At the PBE+D3(BJ) level, monoclinic CdO$_{6}$Sn$_{5}$ (No. 6) shows an a-axis length of 6.029 Å, a unit cell dimension b of 3.898 Å, a c-axis lattice parameter of 8.925 Å and a cell angle beta (conventional cell) of 97.22 °.
According to PBE, a Se substitutional on P (Se$_\text{P}$) (site 1 of 2) in hexagonal dimanganese phosphide (Mn$_{2}$P) (No. 189) (16.7% Se) has an a-axis length of 6.134 Å, a c-axis lattice parameter of 3.308 Å, an average nearest-neighbor distance at the 9-coordinate dopant site of 2.523 Å and a ΔV$_{atom}$/V$_{atom}$ of 2.799 %.
When CoTiO3 (R-3) is measured, a = 5.066, c = 13.918 Å (ilmenite type, 298 K, X-ray diffraction) and the density is 4.986 g/cm³ (ilmenite type, 298 K, X-ray diffraction). At the PBE level, rhombohedral cobalt titanium trioxide (CoTiO$_{3}$) (No. 148) shows an a-axis length of 5.063 Å, a c-axis lattice parameter of 14.00 Å, a theoretical density of 4.963 g/cm³, an average nearest-neighbor distance ⟨d$_{NN}$⟩ of 1.917 Å and a separation of the closest pair of atoms of 1.885 Å.
According to PBE+D3(BJ), trigonal NbPtSSe$_{3}$ (No. 156) has an a-axis length of 3.567 Å and a c-axis lattice parameter of 11.15 Å.
According to PBEsol, tetragonal Ge$_{2}$HfO$_{8}$Zr (No. 119) has an a-axis length of 6.703 Å and a c-axis lattice parameter of 6.277 Å.
As measured, As2BaCu2 (I4/mmm) has a = 4.446, c = 10.07 Å. At the PBEsol level, tetragonal As$_{2}$BaCu$_{2}$ (No. 139) shows an a-axis length of 4.183 Å and a c-axis lattice parameter of 11.34 Å.
At the PBEsol level, trigonal Ga$_{2}$NP (No. 156) shows an a-axis length of 3.503 Å and a c-axis lattice parameter of 5.843 Å.
According to PBEsol, monoclinic Al$_{2}$N$_{5}$Sc$_{3}$ (No. 12) has an a-axis length of 10.14 Å, a unit cell dimension b of 3.062 Å, a c-axis lattice parameter of 7.473 Å, a theoretical density of 4.260 g/cm³, an average nearest-neighbor distance ⟨d$_{NN}$⟩ of 2.102 Å and a cell angle beta (conventional cell) of 119.6 °.